Simulation summary

DFT (r2SCAN) gives CuAlZrS4 (Imma) a volume of 19.0 Å³/atom.

DFT (r2SCAN) predicts that Ca4CePa3N8 (R-3m) has a volume of 15.6 Å³/atom.

In experiments on K2VF5·H2O (C2/c), the volume is 13.87 Å³/atom (293 K, diffraction). r²SCAN+U predicts that K2VF5·H2O (C2/c) has a volume of 13.6 Å³/atom.

DFT (r2SCAN) predicts that rhombohedral Li2PmNpO6 (R-3, no. 148) has a volume of 13.1 Å³/atom.

DFT (r2SCAN) predicts that tetragonal Ca3LaSi8 (P-4m2, no. 115) has a volume of 20.9 Å³/atom.

DFT (r2SCAN) predicts that hexagonal LaPt4Ga6 (P-6m2, no. 187) has a volume of 17.3 Å³/atom.

DFT (r2SCAN) predicts that Li2CdSn (F-43m) has a volume of 19.4 Å³/atom.

r²SCAN+U gives orthorhombic Ni2PuO6 (Pnnm, no. 58) a volume of 11.3 Å³/atom.

DFT (r2SCAN) predicts that monoclinic BaSr2RuO6 (P21/c, no. 14) has a volume of 15.5 Å³/atom.

DFT (r2SCAN) gives Zr6CuBi2 (P-62m) a volume of 22.4 Å³/atom.

r²SCAN+U gives orthorhombic Ba2FeO4 (Pnma, no. 62) a volume of 16.8 Å³/atom.

r²SCAN+rVV10 gives BiAlSe3 (Ama2) a volume of 29.2 Å³/atom.

r²SCAN+U predicts that orthorhombic Cr2SnPoO8 (Cmmm, no. 65) has a volume of 11.4 Å³/atom.

In experiments on Cr5Si3 (I4/mcm), the volume is 12.18 Å³/atom (diffraction). DFT (r2SCAN) predicts that D8m Cr5Si3 has a volume of 12.2 Å³/atom.

DFT (r2SCAN) gives YCo2Ga2 (P4/nmm) a volume of 16.0 Å³/atom.

DFT (r2SCAN) gives hexagonal Ca2Mg6Ge3 (P-62m, no. 189) a volume of 23.6 Å³/atom.